| Compound | Space group | System | Theory | Remark | Result | experimental value |
|---|---|---|---|---|---|---|
| Cu3Au-type Ni3Sn | - | Ca-on-Sn substitution, 1-in-8 replacement | r²SCAN+SOC | - | near-Fermi-level density of states (DOS, window half-width ≈ 0.4 eV) 0.864 states/eV per atom | - |
| Pd5 Pt3 | R-3m, #166 | Au-on-Pd substitution (site 3 of 3), 1-in-20 replacement | r2SCAN | - | substitution energy E_sub 0.05 eV | - |
| In2 Se1 | Cmcm, #63 | - | SOGGA | doubtful: it includes the strain energy of another functional's geometry | ΔHf -0.25 eV/atom | - |
| In2 Sb2 Se3 Te3 | C2/m, #12 | sheet, 1L | LDA | doubtful | workfunction 5.51 eV | - |
| Ba1 Fe2 O9 Pb1 Sr2 | P-3m1, #164 | - | PBEsol | - | near-Fermi-level density of states (DOS, window half-width ≈ 0.4 eV) 0.301 states/eV per atom; spin polarization near EF -33.01 %; maximum local spin moment 2.889 μ_B | - |
| In1 Mo1 O4(001) surface | P21/c, #14 | 3.6 Å slab | PBEsol | - | surface energy σ 0.75 J m⁻² | - |
| Ba1 Br1 P1 Sr1(11-20) surface | R3m, #160 | 9.0 Å slab | PBEsol+D3(BJ) | - | electron affinity 2.11 eV | - |
| Nb1 S10 Sn3 Ti1 | P3m1, #156 | neutral S vacancy defect (site 1 of 10), 45-atom supercell | r²SCAN+D3(BJ) | - | avg. 1NN radial relaxation around the defect (+ outward, − inward) -0.003 angstrom; largest atomic shift in the host crystal 0.689 angstrom | - |
| Au1 I4 K5(100) surface | I4/mmm, #139 | 9.8 Å slab | HSE06 | - | ionisation energy 5.23 eV | - |
| As2 P1 S6 | P-31m, #162 | - | HSE06+D3(BJ) | doubtful: it includes the strain energy of another functional's geometry | ΔHf -0.09 eV/atom | - |
| MnRu4FeGa2 | P4/mmm | Si substituting for Ga (site 1 of 2), 1 in 8 | PBEsol | doubtful: the average over energy may be far from the value at the Fermi level itself, and can even change the other way | spin polarization near EF 44.33 % | - |
| Sc2PAs | P4/mmm | - | r2SCAN | - | cell parameter a 3.818 angstrom; lattice constant c 5.397 angstrom | - |
| ordered Mg0.625Zn0.375 | C2/m, #12 | Sn-on-Zn substitution (next to 8 Mg and 4 Zn), 1-in-12 replacement | HSE06 | - | near-Fermi-level density of states (DOS, window half-width ≈ 0.4 eV) 0.311 states/eV per atom | - |
| Sr2SnO4 | Pbam | neutral Sr interstitial, 28-atom cell | HSE06 | doubtful | computed width of the largest electronic gap close to EF 0.984 eV | undoped Sr2SnO4 (Cmce): optical gap = 4.6 eV (roughly, at an unstated temperature, by optical absorption) |
| Rh6 S5 Sb1 Sn6 | P1, #1 | two solute atoms near each other | HSE06 | doubtful: it includes the strain energy of another functional's geometry | binding energy Eb of the defect pair (negative for attraction) -0.378 eV | - |
| α-Si3N4 | - | Re-on-Si substitution (site 1 of 2), 1-in-12 replacement | r2SCAN | - | substitution energy E_sub 5.79 eV | - |
| Mg1 O6 Sc2 Sn1(10-10) surface | P-3m1, #164 | 5.8 Å slab | HSE06 | - | computed bandgap energy 2.89 eV | - |
| Co2 Hf2 Zn1(100) surface | Immm, #71 | 8.0 Å slab | r2SCAN | - | surface energy σ 2.17 J m⁻² | - |
| Ti2Zn5Si | Pbam | (100) surface, 8.2 Å film | MACE-MPA-0 (machine-learned potential) | - | surface energy σ 1.70 J m⁻² | - |
| In1 Sn1 Zn1 | F-43m, #216 | - | PBEsol | - | modulus of rigidity (Hill average) 3.36 GPa; isotropic Young's modulus in the Voigt–Reuss–Hill (VRH) scheme 9.88 GPa; C11 72.18 GPa; C12 44.13 GPa; C44 0.50 GPa; ν (Hill average) 0.469 | - |
| Mn4 P2 U1(100) surface | P42/mnm, #136 | 3.5 Å slab | r2SCAN | - | total magnetic moment per atom 2.69 μB/atom | - |
| Ge1 O4 Ti1(100) surface | I-4m2, #119 | 7.4 Å slab | rigid-ion Morse (force field) | - | surface energy σ 1.68 J m⁻² | - |
| Fe5 Hf6 Ni1(001) surface | Immm, #71 | 19.8 Å slab | HISS | doubtful: it includes the strain energy of another functional's geometry | surface energy σ 3.05 J m⁻² | - |
| ordered Sn0.375Ge0.375Si0.25 | Pmm2, #25 | C-on-Si substitution (next to 2 Ge and 2 Sn), 1-in-8 replacement | r2SCAN | - | cell parameter a 4.144 angstrom; b 4.183 angstrom; lattice constant c 11.85 angstrom; doped-site bond distance d_avg, averaged over the 4 nearest neighbours 2.220 angstrom; relative change in volume per atom -2.909 % | - |
| VIn3O6 | R3 | - | MACE-MPA-0 (machine-learned potential) | - | B0 160 GPa | - |
| Au1 Br6 K1 | P-1, #2 | Ba-on-K substitution, 1-in-4 replacement | HSE06 | doubtful: it includes the strain energy of another functional's geometry | substitution energy E_sub -2.13 eV | - |
| ScTa3Nb5 | Imm2 | - | r2SCAN | - | near-Fermi-level density of states (DOS, window half-width ≈ 0.4 eV) 1.313 states/eV per atom; mixing energy relative to ScNb8 and ScTa8 in the I4/mmm structure 2.990 meV per atom | - |
| HfNi6Sn | P4/mmm | Bi substituting for Sn, 1 in 4 | HSE06 | doubtful: the average over energy may be far from the value at the Fermi level itself, and can even change the other way | near-Fermi-level density of states (DOS, window half-width ≈ 0.4 eV) 0.217 states/eV per atom | - |
| beta-PtAl | - | - | v2-sregTM | - | extinction coefficient at 193 nm 1.671 | - |
| Cu2 S4 Si1 Zn1 | Pmn21, #31 | Pt-on-Zn substitution, 1-in-4 replacement | HSE06 | - | computed width of the largest electronic gap close to EF 1.588 eV; computed electronic gap between occupied and empty levels 0.580 eV | undoped Cu2 S4 Si1 Zn1 (orthorhombic wurtz-stannite, Pmn21): optical gap = 3.25 eV (optical band edge) |
| Hf3 S2 Se1 Te3 | Cm, #8 | neutral Hf vacancy defect (next to 3 S, 2 Se and 1 Te), 27-atom supercell | MS0 | doubtful: the cell, or its vacuum, may be too small for this result | near-Fermi-level density of states (DOS, window half-width ≈ 0.4 eV) 0.046 states/eV per atom | - |
| Ag1 Ca1 Pd1 Zn1 | R3m, #160 | - | PBEsol | - | C13 28.84 GPa; C33 58.07 GPa; C44 19.95 GPa; ν (Hill average) 0.298; aggregate compressional wave velocity VP 3.673 km s⁻¹; transverse sound velocity vt of the polycrystalline aggregate 1.970 km s⁻¹ | - |